* TiSe$_5$ in Cmcm, no. 63: PBEsol+DMFT at 600 K with a fixed double counting, paramagnetic paramagnet's gap by DMFT 0.0 eV, largest instantaneous local moment along one axis by DMFT 1.51 μB, paramagnet's largest lasting local moment along one axis by DMFT 0.01 μB
* anti-Ruddlesden-Popper Ca4Sb2O in I4/mmm: r²SCAN+rVV10 volume 25.2 Å³ per atom [experiment: volume 25.53 Å³/atom (diffraction)]
* silver antimonate in C2/m, no. 12: r2SCAN energy of formation -1.14 eV per atom
* ZrAuIn in F$\bar{4}$3m, no. 216, temperature: 300, doping: 20: r2SCAN complexity factor with 10²⁰ electrons per cm³ at 300 K 3.8, ratio of the best axis's peak power factor with electrons at 300 K to the worst axis's at that doping 1.0, complexity factor with 10²⁰ holes per cm³ at 300 K 2.1, ratio of the best axis's peak power factor with holes at 300 K to the worst axis's at that doping 1.0
* Sc2V2C3 in C2/m: isotropic Eliashberg theory in r²SCAN superconducting temperature by isotropic Eliashberg theory in r2SCAN 0.2 K
* Nb4GaC3 in P63/mmc: r2SCAN net moment 0.00 μB per atom
* Fe$_3$Au in P4/mmm, no. 123: PBEsol+DMFT at 600 K with a fixed double counting magnetic ions' share of the states at the poorer edge of the gap by DMFT, taken as 0 if there is no gap or a wide band sets it 0.00 %
* MgAl$_2$Se$_2$S$_2$ in R$\bar{3}$m, no. 166: r²SCAN+rVV10 volume 22.4 Å³ per atom